Experiment gives Pd1 S1 Se1 (alloy, Pbca) a band gap of 0.65 eV. Pd1 S1 Se1 [Pc] was studied in HSE06, where its calculated minimum direct band gap equals 1.40 eV.
Within HSE06, Be1 Na2 S4 Sn1 [I$\bar{4}$] is found to have a calculated minimum direct band gap of 3.45 eV.
SbSeI [Pnma] was studied in r2SCAN+D4, where its calculated minimum direct band gap equals 1.20 eV.
aluminium metaphosphate [P$\bar{6}$c2] was studied in r2SCAN, where its calculated minimum direct band gap equals 6.55 eV.
Within r2SCANh, Cd1 Na2 S2 [Ibam] is found to have a calculated minimum direct band gap of 2.86 eV and a crystal density of 3.13 g cm⁻³.
Tl4TeO5 [I4/m] was studied in HSE06, where its calculated minimum direct band gap equals 1.79 eV.
Cu1 Dy2 Rb1 Se4 [Cmcm] was studied in PBE (remark: 4f levels left out), where its calculated minimum direct band gap equals 1.10 eV.
Ag1 F6 Pd2 Rb1 [R32] was studied in HSE06, where its calculated minimum direct band gap equals 3.94 eV and its crystal density equals 5.61 g cm⁻³.
Within HSE06, Al1 As2 Cs2 K1 [Ibam] is found to have a calculated minimum direct band gap of 1.58 eV.
Cs3 Ni1 O6 [Imma] was studied in r2SCAN+U, where its calculated minimum direct band gap equals 0.39 eV.
Within HSE06, Cu2 Mo1 Te4 [I$\bar{4}$2m] is found to have a calculated minimum direct band gap of 0.99 eV.
Within HSE06, Li2 O12 Sr2 W3 [P1] is found to have a calculated minimum direct band gap of 5.99 eV, a crystal density of 5.44 g cm⁻³ and an energy relative to competing phases of 41 meV atom⁻¹.
Within r2SCANh, Ac1 Ga1 O3 [Pm$\bar{3}$m] is found to have a calculated minimum direct band gap of 5.02 eV and a crystal density of 9.41 g cm⁻³.
Within r2SCAN, tetragonal perovskite strontium zirconium trioxide is found to have a calculated minimum direct band gap of 4.30 eV.
Within HSE06, TiSb2S5 [P2] is found to have a calculated minimum direct band gap of 1.86 eV.
Within HSE06, Cs2Sr4I9 [P-1] is found to have a calculated minimum direct band gap of 0.82 eV and a bandgap calculated with spin–orbit coupling (SOC) of 0.77 eV.